Simulation summary

With r²SCAN+D3(BJ), we obtain for cubic LiS (F-43m) a volume of 20 Å3/atom. Calculations on monoclinic Ti₈C₂N₃ (C2/m) with DFT (r2SCAN) yield an electronic density of states near the Fermi level (within about 0.4 eV) of 0.507 states/eV per atom. Experimentally, WAs2 (C2/m) has a = 9.085, b = 3.318, c = 7.69 Å (powder, X-ray diffraction, on the paper's own axes). With DFT (r2SCAN), we obtain for WAs2 (C2/m) (+1.2% biaxial strain in the (100) plane) an a-axis lattice constant of 9.057 angstrom, a lattice constant b of 3.391 angstrom, a unit cell dimension c of 7.806 angstrom, a density of 10.67 g/cm³, an avg. NN distance rNN of 2.547 angstrom and a d_min(As–first shell) of 2.430 angstrom. Calculations on hexagonal MnMoP₂ (P6₃/mmc) with DFT (r2SCAN) (remark: doubtful) yield a G_Hill of 111.3 GPa, a Hill-averaged Young's modulus of 267.6 GPa, a second-order elastic constant C11 of 247.1 GPa, a second-order elastic constant C12 of 57.71 GPa, a second-order elastic constant C13 of 119.0 GPa and a second-order elastic constant C33 of 291.1 GPa.